Calculations on InS in R3m, rhombohedral with PBE+D3(BJ) yield a calculated lowest direct bandgap of 0.754 eV. When InS (β, orthorhombic) is measured, the smallest direct gap is 2.58 eV.

Calculations on chalcopyrite CuAlS2 (uniaxial [100] strain of +2%) with SevenNet-l3i5 (machine-learned potential) yield a cell volume per atom of 18.8 Å3/atom. Experiment gives unstrained CuAlS2 (I-42d) a volume of 18.38 Å³/atom (diffraction).

With LDA, we obtain for PbAlAsSe in P4/mmm, tetragonal (in the SnAlAsSe lattice) a density of states within about 0.2 eV of the Fermi energy of 0.230 states/eV per atom and an average band velocity magnitude at EF of 9.922 10⁵ m/s.

With SevenNet-0 (machine-learned potential), we obtain for AgAsO2 in C2/m, monoclinic a modulus of rigidity (Hill average) of 10.78 GPa, an E_VRH of 27.54 GPa, a Poisson's ratio from the Hill-averaged bulk and shear moduli of 0.278, a longitudinal wave speed cL in a polycrystal of 2.612 km/s, a polycrystalline shear wave velocity of 1.449 km/s and a ΘD (elastic) of 185.6 K.

With AM05, we obtain for BaGeO3 in Amm2, orthorhombic a formation enthalpy of -2.08 eV atom⁻¹.

With GFN1-xTB (tight binding), we obtain for Si2GeSn in R3m (-0.5% uniaxial strain along [0001]) a cell volume per atom of 24.5 Å3/atom.

With r²SCAN, we obtain for Cs4CdNi3F12 in R-3m a lattice parameter a of 6.204 Å, a length of lattice vector c of 29.96 Å, a density of 5.228 g/cm3 and a mean NN distance of 2.235 Å. When it is measured, a = 6.21, c = 30 Å (diffraction).

With HSE06, we obtain for a sheet of ZrSn3S8 a VBM depth below vacuum of 7.30 eV.

With MACE-MPA-0+D3(BJ) (machine-learned potential), we obtain for 3C-SiC in F-43m, cubic (-1% equibiaxial strain in (001)) a strain energy Es of 2.390 meV per atom and a ⟨σ∥⟩ (tension positive) of -3.760 GPa.

With PBEsol, we obtain for Si2CGe in P3m1, trigonal (at a pressure of 6 GPa) a density of states within about 0.2 eV of the Fermi energy of 0.269 states/eV per atom and an average band velocity magnitude at EF of 6.460 10⁵ m/s.

With LDA, we obtain for 2H-GaAs a modulus of rigidity (Hill average) of 45.36 GPa, an E_VRH of 112.9 GPa, an elastic stiffness c11 of 140.3 GPa, an elastic stiffness c12 of 47.39 GPa and an elastic stiffness c13 of 30.83 GPa. Measurements on GaAs (F-43m) find a Young's modulus of 116 GPa. Measurements on GaAs (phase not stated) find a shear modulus of 46.6 GPa (isotropic average).

Calculations on FeCo2NiB2 in Cm, monoclinic (-1% equibiaxial strain in (001)) with PET-OMat-S (machine-learned potential) yield a cell volume per atom of 8.7 Å3/atom.

Calculations on Al4N3F3 in C2, monoclinic with PBEsol yield a cell volume per atom of 9.7 Å3/atom.

With PBEsol, we obtain for BiSbSeTe2 in Imm2, orthorhombic a density of states within about 0.2 eV of the Fermi energy of 0.647 states/eV per atom.

Calculations on TaNbAsP in Cm (+2.4% uniaxial strain along [010], other dimensions held) with r²SCAN yield a calculated electronic band gap of 0.00 eV.

With LDA, we obtain for SiC3 in P-4m2, tetragonal (+4.5% biaxial strain parallel to (001), zero out-of-plane strain) a strain energy Es of 63.12 meV per atom and a ⟨σ∥⟩ (tension positive) of 25.88 GPa.